DFT results

| Compound | Space group | Case | Functional | Result | observed |
|---|---|---|---|---|---|
| AlBiO6Te | #149 | - | DFT-r2SCAN | mass per unit volume 6.81 g/cm³; E_hull (compound itself excluded from the hull) -12 meV atom⁻¹; E_coh per atom 4.63 eV per atom | - |
| InW2O6 | Ima2 | - | DFT-r2SCAN | formation energy -2.03 eV per atom | - |
| CsCuHgS4Si | #24 | - | HSEsol | net magnetic moment μ 0.00 μ_B/atom | - |
| CaCu2S2 | #164 | - | r2SCAN+rVV10 | net magnetic moment μ 0.00 μ_B/atom | - |
| CsNaSi2 | I41/acd | - | G0W0@r2SCAN | calculated fundamental band gap from G₀W₀ 1.82 eV | - |
| L12 InPt3 | - | - | DFT-r2SCAN | volume 16.2 Å³/atom | volume = 15.86 Å³/atom (diffraction) |
| 15R-SiC | R3m | - | DFT-r2SCAN | G 202 GPa; Young's modulus of elasticity 469 GPa | Young's modulus = 442 GPa (15R, single crystal, 298 K, nanoindentation, Lely platelet); SiC (phase not stated): shear modulus = 165 GPa |
| C4GeSi3 | #186 | - | r2SCAN+rVV10 | G 190 GPa; Young's modulus of elasticity 444 GPa | - |
| F4InO2Sb | #13 | - | DFT-HSE06 | calculated E_gap 3.14 eV | - |
| InLaO6SiSr | #146 | - | DFT-r2SCAN | mass per unit volume 6.53 g/cm³; E_hull (compound itself excluded from the hull) 146 meV atom⁻¹; E_coh per atom 5.91 eV per atom | - |
| AlInN2 | #33 | (1 0 0) surface plane, slab: large | the study of adsorption in HSE06 (starting from r2SCAN's structures) | HSE06 adsorption energy of H -1.43 eV | - |
| RbNb5O13 | Immm | - | DFT-r2SCAN | net magnetic moment μ 0.00 μ_B/atom | - |
| Hf2Te3 | #115 | (1 0 0) surface plane | rev-vdW-DF2 | work function 4.60 eV | - |
| KLa12MoO24Sn2 | #148 | - | DFT-r2SCAN | formation energy -3.21 eV per atom | - |
| GaIn2N3 | #8 | - | G0W0 with spin-orbit coupling | calculated E_gap 1.22 eV | - |
| CuSe | Cmcm | (100) surface | DFT-r2SCAN | specific surface energy 0.33 J/m^2 | - |